How well do first-principles methods describe CH5ClN6 (P21/c)?

Volume
- calculated, r2SCAN+rVV10: 10.21 Å³/atom
- lab: 10.51 Å³/atom (153 K, diffraction)